Calculated properties

theta-aluminum oxide (+4.5% [010] uniaxial strain, lateral dimensions fixed) was studied in PBE0@PBE, where its calculated electronic band gap equals 6.6 eV. Measurements on unstrained Al2O3 (θ, C2/m) find a band gap of 7.4 eV.

A 2D sheet of ordered In<sub>0.5</sub>Ga<sub>0.5</sub>Te was studied in DFT (r2SCAN) (remark: doubtful: it includes the strain energy of another functional's geometry), where its ΔH<sub>f</sub> equals -0.4 eV/atom.

Within WC, indium nitride (InN) (-1.2% (11-20) biaxial strain) is found to have an E<sub>strain</sub> of 3.147 meV atom⁻¹ and a mean in-plane stress σ<sub>∥</sub> (positive = tensile) of -2.537 GPa.

Mo<sub>2</sub>N<sub>3</sub>Ti (P-6m2) was studied in DFT (r2SCAN), where its cell volume per atom equals 10 Å³ per atom.

Within DFT (PBE), TaHf2C3 (Immm) is found to have a DOS near E<sub>F</sub> (about ±0.2 eV) of 0.231 states/eV per atom.

Within DFT (LDA), hydrogen (H) (Cmce) is found to have a cell volume per atom of 7 Å³ per atom.

Within DFT (PBE), BGaN<sub>3</sub>Sc (P3m1) is found to have a cell volume per atom of 11 Å³ per atom.

Within PET-MAD-S 1.6 (machine-learned potential), WVC2 (Pmm2) is found to have a G<sub>VRH</sub> of 227.7 GPa and a Young's modulus (Voigt–Reuss–Hill average) of 535.6 GPa.

Within DFT (LDA), zinc selenide (ZnSe) (P4/nmm) is found to have a ΔH<sub>f</sub> of -0.5 eV/atom. Measurements on ZnSe (zincblende, F-43m) find a formation enthalpy of -163.2 kJ/mol, or -0.8457 eV/atom (300 K).

CoLi<sub>2</sub>NiO<sub>4</sub> (Imma) (initial structure: Imma, form 1) was studied in MACE-MPA-0 (machine-learned potential), where its cell volume per atom equals 9 Å³ per atom.

anatase-type ZrO2 (I41/amd) was studied in DFT (LDA), where its cell volume per atom equals 14 Å³ per atom. Experimentally, ZrO2 (P21/c) has a volume of 11.74 Å³/atom (diffraction).

Within DFT (PBEsol), ordered Hf<sub>0.25</sub>Zr<sub>0.75</sub>O<sub>2</sub> (Pmm2) (+2.4% biaxial strain in (100), no Poisson relaxation) is found to have an E<sub>strain</sub> of 14.09 meV atom⁻¹ and a mean in-plane stress σ<sub>∥</sub> (positive = tensile) of 8.396 GPa.

Within rSCAN, B3 magnesium oxide is found to have a cell volume per atom of 12 Å³ per atom. When MgO (Fm-3m) is measured, the volume is 9.44 Å³/atom (diffraction).

GeHf<sub>2</sub>S<sub>8</sub>Zr (P-42m) (P = 5 GPa) was studied in DFT (LDA), where its lattice parameter a equals 5.996 Å, its unit cell dimension c equals 6.031 Å, its D<sub>calc</sub> equals 5.952 g/cc, its average nearest-neighbor distance equals 2.372 Å and its ⟨d⟩ from the Ge site to its 4 NNs equals 2.235 Å.

KFeSe2 (C2/c) was studied in DFT (r2SCAN), where its maximum atom-resolved spin moment equals 3.222 μ_B. In the lab, it shows an ordered moment of 3 μB (powder, for Fe, neutron diffraction).

Within PBE+D3(BJ), Ga2AlSb3 (Imm2) (at 3 GPa) is found to have a cell volume per atom of 28 Å³ per atom.

AgIn<sub>2</sub> (R3m) was studied in DFT (PBE), where its lattice parameter a equals 3.428 Å, its unit cell dimension c equals 21.04 Å, its D<sub>calc</sub> equals 7.852 g/cc, its average nearest-neighbor distance equals 2.969 Å, its shortest bond length from In to its first coordination sphere equals 2.968 Å and its longest In–neighbour distance in the first coordination sphere equals 3.428 Å.

Al<sub>2</sub>MgO<sub>6</sub>Zr (R32) was studied in PBE0@PBE, where its calculated electronic band gap equals 6.3 eV.

cerussite (PbCO3) (Pnma) was studied in DFT (PBEsol), where its static k value equals 25. As measured, PbCO3 (Pnma) has a static permittivity of 18.6 (powder, 288 K, dielectric measurement at 100 MHz).

Within PET-OMat-S (machine-learned potential), AgAl (Fd-3m) is found to have a cell volume per atom of 17 Å³ per atom. In the lab, AgAl (R-3m) shows a volume of 17.18 Å³/atom (diffraction).

CoOSSr (Pmmm) was studied in DFT (PBE), where its DOS near E<sub>F</sub> (about ±0.2 eV) equals 0.669 states/eV per atom and its average electron speed at the Fermi level equals 3.276 10⁵ m/s.

ScInN2 (I41/amd) was studied in DFT (PBE), where its m<sub>h</sub>* (harmonic average over directions) equals 0.558 m_0.

Within DFT (PBEsol), ordered Sn<sub>2</sub>PbSe<sub>1.5</sub>Te<sub>1.5</sub> (P2/m) (P = 4 GPa) is found to have a cell volume per atom of 27 Å³ per atom.

Within revPBE, AlIn<sub>2</sub>O<sub>4</sub>Sc (P-3m1) is found to have a calculated electronic band gap of 0.0 eV.

Within DFT (LDA), ordered NiGe<sub>0.5</sub>Si<sub>0.5</sub> (P2<sub>1</sub>/m) (P = 7.5 GPa) is found to have a DOS near E<sub>F</sub> (about ±0.2 eV) of 0.268 states/eV per atom.

Hf4S6TeSe (Pm) was studied in DFT (LDA) (remark: doubtful: it includes the strain energy of another functional's geometry), where its ΔH<sub>f</sub> equals -1.5 eV/atom.

Within PET-OMat-S (machine-learned potential), tin antimonide (SnSb) (P6/mmm) (P = 3 GPa) (remark: without LO-TO splitting) is found to have a maximum zone-center phonon frequency (no LO-TO splitting) of 128 cm^-1.

Within DFT (PBEsol), ordered Ge<sub>0.5</sub>Si<sub>0.5</sub>O<sub>2</sub> (P2<sub>1</sub>/c) (uniaxial strain ε = +1.5% along [001]) is found to have a cell volume per atom of 9 Å³ per atom.

Within PET-OMat-S (machine-learned potential), SbTmZr (I4/mmm) (uniaxial strain ε = +2.4% along [110]) is found to have a cell volume per atom of 25 Å³ per atom.

Within PBE+D3(BJ), HfGe2TiO8 (Pmm2) (+1% uniaxial strain along [010]) is found to have an effective mass of electrons of 0.39 m_0.

zirconium germanate (ZrGeO<sub>4</sub>) (P-4m2) (P = 6 GPa) was studied in DFT (PBEsol), where its lattice parameter a equals 3.408 Å, its unit cell dimension c equals 5.274 Å, its D<sub>calc</sub> equals 6.178 g/cc, its average nearest-neighbor distance equals 1.942 Å, its shortest bond length from Ge to its first coordination sphere equals 1.909 Å and its longest Ge–neighbour distance in the first coordination sphere equals 1.909 Å.

Ag<sub>2</sub>In<sub>4</sub>Sn (I4mm) (+2.4% (100) biaxial strain) was studied in DFT (PBE), where its DOS near E<sub>F</sub> (about ±0.2 eV) equals 0.432 states/eV per atom.